{"formula": "CdInPSe", "sg": "No. 160", "case": "(11-20) surface plane, 10.5 Å thick film", "xc": "PBEsol", "calculated band gap [eV]": 1.2}
{"formula": "dicesium cerium hexachloride", "sg": "No. 225", "case": "(111) surface plane, 18.3 Å thick film", "xc": "HSE06", "calculated band gap [eV]": 3.5}
{"formula": "PbSnS2", "sg": "No. 14", "case": "free-standing 2D crystal, 1-layer slab", "xc": "HSE06", "calculated band gap [eV]": 2.3, "measured": "bulk PbSnS2 (Pnma): optical gap = 1.05 eV"}
{"formula": "γ′-GaSe", "sg": "R-3m", "case": "sheet, 3 layers", "xc": "LDA", "calculated band gap [eV]": 1.0, "measured": "GaSe (trilayer, P-6m2): band gap = 2.3 eV (few layers, film, 3 layers, scanning tunnelling spectroscopy)"}
{"formula": "Ti3Pt2NiAl3", "sg": "No. 189", "xc": "BLYP", "calculated band gap [eV]": 0.0}
{"formula": "cobaltous bromide", "sg": "No. 164", "case": "free-standing 2D crystal, 4L", "xc": "HSE12", "calculated band gap [eV]": 4.2, "measured": "CoBr2 (P-3m1): band gap = 3.0 eV (film, 1 layer, scanning tunnelling spectroscopy)"}
{"formula": "TiVC2", "case": "slab model of the (11-20) surface, film thickness ~7 Å, plane indexed on the ordered lattice, Ta replacing the outermost V atoms", "xc": "r2SCAN", "calculated band gap [eV]": 0.0}
{"formula": "Y5PdCu4", "sg": "P4/mmm", "xc": "PBEsol", "calculated band gap [eV]": 0.0}
{"formula": "TaNi4Al5", "sg": "No. 123", "xc": "PBEsol", "calculated band gap [eV]": 0.0}
{"formula": "Rb2AsSnH", "sg": "No. 11", "xc": "HSE06", "calculated band gap [eV]": 1.1}
{"formula": "HgGeSe", "sg": "P21/m", "case": "(010) surface, 9.9 Å film", "xc": "HISS+SOC", "calculated band gap [eV]": 0.2}
{"formula": "SrAu4ZnIn", "sg": "No. 119", "case": "(100) surface plane, 3.5 Å thick film", "xc": "PBEsol", "calculated band gap [eV]": 0.0}
{"formula": "Ti2NiAl3", "case": "slab model of the (10-10) surface, film thickness ~9 Å, plane indexed on the ordered lattice", "xc": "HSE12", "calculated band gap [eV]": 0.0}
{"formula": "Ca2Pd2Bi", "sg": "No. 127", "case": "(100) surface plane, 7.8 Å thick film", "xc": "PBEsol", "calculated band gap [eV]": 0.0}
{"formula": "CaHg2", "sg": "No. 191", "case": "(11-20) surface plane, 7.3 Å thick film", "xc": "HSE06", "calculated band gap [eV]": 0.0}
{"formula": "YPt2Si", "sg": "Pnma", "case": "(100) surface, 3.6 Å film", "xc": "BLYP", "calculated band gap [eV]": 0.0}
{"formula": "InGa2AlP2As2", "sg": "No. 42", "xc": "HSE06", "calculated band gap [eV]": 1.8}
{"formula": "double perovskite lanthanum zinc titanate", "xc": "HSE06", "calculated band gap [eV]": 4.7, "measured": "band gap = 3.9 eV (powder, diffuse reflectance)"}
{"formula": "In6Al7", "sg": "R-3m", "case": "(10-11) surface, 9.5 Å film", "xc": "PBEsol", "calculated band gap [eV]": 0.0}
{"formula": "VFeSb", "sg": "No. 194", "case": "(11-20) surface plane, 8.7 Å thick film", "xc": "HSE12s", "calculated band gap [eV]": 0.0}
{"formula": "V4Cr2Mn3", "sg": "No. 164", "case": "(10-11) surface plane, 12.6 Å thick film", "xc": "WC", "calculated band gap [eV]": 0.0}
{"formula": "Fe5Co3Pd2", "sg": "P4/mmm", "case": "(101) surface, 10.8 Å film", "xc": "HSE06", "calculated band gap [eV]": 0.0}
{"formula": "Fe4RhPd4", "sg": "No. 139", "case": "(100) surface plane, 7.9 Å thick film", "xc": "PBEsol+DMFT", "calculated band gap [eV]": 0.0}
{"formula": "Mg5VO6", "sg": "No. 12", "case": "(010) surface plane, 4.5 Å thick film", "xc": "PBEsol", "calculated band gap [eV]": 0.0}
{"formula": "Hf2ZrTiO2", "sg": "No. 12", "xc": "LAK", "calculated band gap [eV]": 0.0}
{"formula": "MnGaAl", "sg": "No. 38", "xc": "PBEsol+DMFT", "calculated band gap [eV]": 0.0}
{"formula": "YPd3Au4", "sg": "No. 139", "xc": "HSE12", "calculated band gap [eV]": 0.0}
{"formula": "Ag4Zn5", "sg": "No. 139", "case": "(100) surface plane, 12.4 Å thick film", "xc": "r2SCAN+SOC", "calculated band gap [eV]": 0.0}
{"formula": "VRuCoGa", "sg": "No. 216", "case": "(110) surface plane, 4.1 Å thick film", "xc": "LDA", "calculated band gap [eV]": 0.0}
{"formula": "BiAlO3", "sg": "No. 54", "xc": "HSE06", "calculated band gap [eV]": 3.5}
{"formula": "YMnC2", "sg": "No. 194", "case": "(11-20) surface plane, 6.7 Å thick film", "xc": "HSE06", "calculated band gap [eV]": 0.0}
{"formula": "Pb4CdS5", "sg": "Immm", "case": "(100) surface, 8.2 Å film", "xc": "PBEsol", "calculated band gap [eV]": 1.2}